Simulation summary

intermetallic Sc<sub>2</sub>Ni in Fd-3m; DFT (r2SCAN) (remark: without LO-TO splitting); top optical phonon: 272 cm-1
alpha-magnesium orthogermanate; DFT (r2SCAN) (remark: without LO-TO splitting); top optical phonon: 802 cm-1; vs experiment: Mg2GeO4 (Fd-3m): highest zone-centre phonon 777 cm⁻¹ (powder, Raman)
magnesium cadmium sulfide Mg<sub>5</sub>CdS<sub>6</sub> in C2/m; DFT (r2SCAN) (remark: without LO-TO splitting); top optical phonon: 338 cm-1
Cu2ZnSiSeS3 in Cm; DFT (r2SCAN) (remark: without LO-TO splitting); top optical phonon: 490 cm-1
chalcopyrite BeGeAs<sub>2</sub>; DFT (r2SCAN) (remark: without LO-TO splitting); top optical phonon: 542 cm-1
Rb2UF6 in Cmcm; r²SCAN+U (remark: has imaginary modes; without LO-TO splitting); top optical phonon: 501 cm-1
Sr3Si4P6 in P21/m; DFT (r2SCAN) (remark: has imaginary modes; without LO-TO splitting); top optical phonon: 514 cm-1
C<sub>7</sub>H<sub>14</sub>O<sub>2</sub>Cl<sub>2</sub> in P1; r²SCAN+rVV10 (remark: without LO-TO splitting); top optical phonon: 3428 cm-1
BaIn(BO<sub>3</sub>)F<sub>2</sub> in P6<sub>3</sub>/m; DFT (r2SCAN) (remark: without LO-TO splitting); top optical phonon: 1279 cm-1
cesium thulium cobalt sulfide CsTmCoS<sub>3</sub> in Cmcm; r²SCAN+rVV10 (remark: without LO-TO splitting); top optical phonon: 337 cm-1
manganese phosphorus triselenide (MnPSe<sub>3</sub>) in R-3; r²SCAN+rVV10 (remark: without LO-TO splitting); top optical phonon: 484 cm-1; vs experiment: highest zone-centre phonon 506 cm⁻¹ (rhombohedral layered, paramagnetic, 90 K, Raman spectroscopy)
vanadium nickel phosphide VNiP in Pnma; DFT (r2SCAN) (remark: without LO-TO splitting); top optical phonon: 420 cm-1
C<sub>6</sub>H<sub>4</sub>Cl<sub>2</sub>N<sub>2</sub>Ni in Pnma; r²SCAN+rVV10 (remark: has imaginary modes; without LO-TO splitting); top optical phonon: 3218 cm-1
BaAl<sub>2</sub>Si<sub>3</sub>O<sub>4</sub>N<sub>4</sub> in Cmc2<sub>1</sub>; DFT (r2SCAN) (remark: has imaginary modes; without LO-TO splitting); top optical phonon: 1074 cm-1
FeGeSbO<sub>6</sub> in P-31c; r²SCAN+U (remark: without LO-TO splitting); top optical phonon: 726 cm-1
K(NH3)2NH2 in C2221; r²SCAN+rVV10 (remark: without LO-TO splitting); top optical phonon: 3474 cm-1
CaMgP2O7 in P-1; DFT (r2SCAN) (remark: without LO-TO splitting); top optical phonon: 1184 cm-1
Heusler CuAuZn<sub>2</sub>; DFT (r2SCAN) (remark: has imaginary modes; without LO-TO splitting); top optical phonon: 166 cm-1
Gd2Ir2O7 in Fd-3m; DFT (r2SCAN) (remark: without LO-TO splitting); top optical phonon: 654 cm-1
Cu<sub>2</sub>MgSiS<sub>4</sub> in Pmn2<sub>1</sub>; DFT (r2SCAN) (remark: without LO-TO splitting); top optical phonon: 516 cm-1
strontium aluminum oxide Sr<sub>2</sub>AlO<sub>4</sub> in I4/mmm; DFT (r2SCAN) (remark: without LO-TO splitting); top optical phonon: 617 cm-1
K2NiF4-type Sr<sub>2</sub>ZrO<sub>4</sub>; DFT (r2SCAN) (remark: without LO-TO splitting); top optical phonon: 593 cm-1
Ruddlesden–Popper LiLaTiO<sub>4</sub>; DFT (r2SCAN) (remark: without LO-TO splitting); top optical phonon: 857 cm-1
Mn5Ge2 in Ibam; DFT (r2SCAN) (remark: without LO-TO splitting); top optical phonon: 278 cm-1